First-principles data

Q: What does DFT-r2SCAN give for zircon-type HfSiO₄ ((100) plane strained biaxially by +2%)?
A: The strain energy is 14.54 meV/atom and the direction-averaged in-plane stress σip (positive for tension) is 10.38 GPa.

Task: estimate the HSE12s result for CrB-type ZrSi.
Answer: N(E) within ~0.2 eV of EF 0.216 states/eV per atom

Task: estimate the r2SCANh result for Cd₃ZnS₄ (space group P4̄3m).
Answer: calculated direct band gap 2.338 eV

Task: estimate the OFR2 result for L12 Ni₃Al.
Answer: N(E) within ~0.4 eV of EF 0.795 states/eV per atom, DOS spin polarization near EF -32.08 % and highest spin magnetic moment among all atomic sites 0.280 Bohr magnetons
In experiments on it, the ordered moment is 0.075 μB (cubic Cu3Au type (L1_2), for Ni, magnetisation).

Q: What does BEEF-vdW give for InGa₂P₂As (space group I4̄m2) ((001) plane strained biaxially by +3.6%)?
A: The strain energy is 17.95 meV/atom and the direction-averaged in-plane stress σip (positive for tension) is 3.255 GPa.

Task: estimate the BEEF-vdW result for Mo2RuIr5Al4 (space group I4/mmm) (+0.8% uniaxial strain along [100]).
Answer: calculated band-gap energy 0.00 eV

Task: estimate the WC result for BaMgGa3 (space group I-4m2).
Answer: N(E) within ~0.2 eV of EF 0.364 states/eV per atom

Q: What does HISS give for ZnScS2 (space group R-3m) (remark: without LO-TO splitting)?
A: The highest Γ-point phonon frequency is 326 cm⁻¹.

Q: What does evGW0@r2SCAN give for CdGaAsSe (space group R3m) (lattice parameters set to CdGaAsS values)?
A: The calculated band-gap energy is 1.68 eV.

Task: estimate the DFT-PBEsol result for BaSrAuGa (space group R3m) (lattice parameters set to BaSrIrGa values) (remark: doubtful).
Answer: Drude plasma energy ħω_p along the c axis 1.979 eV and bulk resistivity × MFP, c direction 34.27 10⁻¹⁶ Ω m²

Task: estimate the DFT-PBEsol result for Zn₂SSe (space group P4̄m2).
Answer: calculated band-gap energy 1.56 eV

Q: What does DFT-r2SCAN give for Pt₃Ag (space group P6̄m2)?
A: The density ρ is 18.32 g/cm^3, the ⟨dNN⟩ is 2.751 Å, the a is 2.751 Å, the lattice parameter c is 9.582 Å and the average nearest-neighbor distance at the 12-coordinate Pt site is 2.810 Å.